Calculated properties

Q: What does GGA-PBEsol give for cubic ZrMnF6 (space group Fm-3m) (ε_biax = +0.5% in the (001) plane)?
A: The largest spin moment on one atom is 4.358 μB, the energy relative to the unstrained cell is 0.488 meV/atom and the mean in-plane stress, positive in tension is 0.888 GPa.

Q: What does r²SCAN give for tetragonal Mn2La2O3Te2 (space group I4/mmm) (ε_biax = -1.6% in the (100) plane) (remark: doubtful: the result may have an error that comes from the set-up or the analysis)?
A: The largest spin moment on one atom is 4.123 μB.

Task: estimate the vdW-DF result for Ag2CoSnS4 (space group I-42m) (+1.6% biaxial strain in the (100) plane).
Answer: largest spin moment on one atom 2.260 μB

Task: estimate the GAM result for rhombohedral NiCN2 (space group R-3m) (ε_biax = -4.5% in the (0001) plane).
Answer: largest spin moment on one atom 1.243 μB, energy relative to the unstrained cell 24.15 meV/atom and mean in-plane stress, positive in tension -8.346 GPa

Q: What does HSE12 give for OsTlCl6 (space group R-3m)?
A: The largest spin moment on one atom is 2.204 μB.

Q: What does HISS give for rhombohedral RhKF6 (space group R-3)?
A: The largest spin moment on one atom is 1.268 μB.

Q: What does PBEsol+U give for cubic InRuBa2O6 (space group Fm-3m) (remark: not the ground state)?
A: The largest spin moment on one atom is 1.888 μB.

Task: estimate the HSE result for hexagonal VTe2 (space group P-6m2) (with the lattice vectors of MoTe2).
Answer: largest spin moment on one atom 1.447 μB

Task: estimate the optPBE-vdW result for trigonal MnCd2I6 (space group P-31m).
Answer: largest spin moment on one atom 4.358 μB

Task: estimate the HSE result for cubic MoLiRb2F6 (space group Fm-3m).
Answer: largest spin moment on one atom 1.991 μB

Task: estimate the r²SCAN result for cubic MgNiRuZr (space group F-43m) (with the lattice vectors of ZrRuNiIn) (remark: doubtful).
Answer: largest spin moment on one atom 0.000 μB and Drude plasma energy (mean over directions) 2.372 eV

Task: estimate the r²SCAN+rVV10 result for orthorhombic CoBaO2 (space group Cmcm).
Answer: largest spin moment on one atom 0.924 μB

Task: estimate the rSCAN result for orthorhombic Mo2BaO4 (space group Imma).
Answer: largest spin moment on one atom 2.351 μB

Q: What does r²SCAN give for BaOsAsO6 (space group P312) (remark: not the ground state; doubtful: two programs disagree under PBEsol)?
A: The largest spin moment on one atom is 1.578 μB.

Task: estimate the mBEEF result for monoclinic Er2Ba2O5 (space group C2/m) (ε_biax = +2.25% in the (010) plane).
Answer: largest spin moment on one atom 2.777 μB

Q: What does GGA-PBEsol give for trigonal NiMg2O3 (space group P-3m1)?
A: The largest spin moment on one atom is 1.554 μB.

Task: estimate the HLE16 result for Ca2VO3 (space group Immm) (+1.6% uniaxial strain along [010], other dimensions held).
Answer: largest spin moment on one atom 2.881 μB

Task: estimate the PBE0-1/3 result for double perovskite HoBa2SbO6 (remark: not the ground state; doubtful: the run may have ended in a false, metastable or unconverged electronic or spin state).
Answer: largest spin moment on one atom 3.941 μB

Task: estimate the LDA+U+SOC result for Cu2Ge3O8 (space group C2/m) (remark: not the ground state).
Answer: largest spin moment on one atom 0.683 μB and largest orbital moment on one atom, in size 0.072 μB

Task: estimate the mBJ result for rhombohedral ordered NiZr0.5Ti0.5O3 (space group R3).
Answer: largest spin moment on one atom 1.797 μB

Task: estimate the HSE result for CdHg2MnS4 (space group Cm) (remark: not the ground state).
Answer: largest spin moment on one atom 4.496 μB

Q: What does AM05+U give for cubic ZrNiF6 (space group Fm-3m) (ε_biax = -1.5% in the (001) plane)?
A: The largest spin moment on one atom is 1.851 μB.

Q: What does PBEsol+SOC give for NaCrTiS4 (space group Cm) (at 10 GPa)?
A: The largest spin moment on one atom is 2.620 μB and the largest orbital moment on one atom, in size is 0.016 μB.

Q: What does TM give for monoclinic InCrAg2O4 (space group C2/m) (remark: not the ground state)?
A: The largest spin moment on one atom is 2.789 μB.

Task: estimate the GGA-PBEsol result for rhombohedral CrNiF6 (space group R-3).
Answer: largest spin moment on one atom 1.771 μB

Q: What does DFT-LDA give for trigonal RuLiF6 (space group P312) (ε_biax = +2.4% in the (0001) plane)?
A: The largest spin moment on one atom is 1.485 μB.

Q: What does r²SCANh give for EuOH (space group R-3m)?
A: The largest spin moment on one atom is 6.031 μB.

Task: estimate the HSE result for Sr2MnSnO6 (space group I4/m).
Answer: largest spin moment on one atom 2.731 μB

Task: estimate the optB86b-vdW result for cubic Tl2MoNaF6 (space group Fm-3m).
Answer: largest spin moment on one atom 2.580 μB

Task: estimate the HLE17 result for rhombohedral RuLaBa2O6 (space group R-3) (ε_biax = +1.5% in the (0001) plane) (remark: not the ground state).
Answer: largest spin moment on one atom 2.127 μB
Experimentally, unstrained RuLaBa2O6 (P-1) has an ordered moment of 1.96 μB (powder, for Ru, neutron diffraction).

Q: What does HSE12s give for hexagonal Fe3N (space group P6322)?
A: The largest spin moment on one atom is 3.274 μB.
Experiment gives Fe3N (P6322) an ordered moment of 2.2 μB (powder, for Fe, 4.2 K, time-of-flight neutron diffraction).

Q: What does HSE give for CsRhF6 (space group R-3)?
A: The largest spin moment on one atom is 1.200 μB.